* HfSc<sub>2</sub>Ga<sub>4</sub> (space group Immm, orthorhombic), on the lattice of HfTi2Ga4: PBEsol density of states within about 0.2 eV of the Fermi level 0.824 states/eV per atom
* LuCu<sub>2</sub>O<sub>4</sub> (space group I4<sub>1</sub>/a, tetragonal): r2SCAN lattice constant a 5.576 Å, lattice constant c 9.509 Å, density 8.223 g/cm³, mean distance to the nearest neighbour 1.940 Å
* Hf<sub>3</sub>S<sub>4</sub>SeTe (space group P3m1, trigonal): N12 (remark: doubtful: it includes the strain energy of another functional's geometry) energy of formation -1.3 eV per atom
* LaCoGe<sub>3</sub> (space group I4mm, tetragonal), +2% biaxial strain in the (001) plane: LDA volume 18 Å³ per atom [measured: unstrained LaCoGe3 (I4mm): volume 18.67 Å³/atom (diffraction)]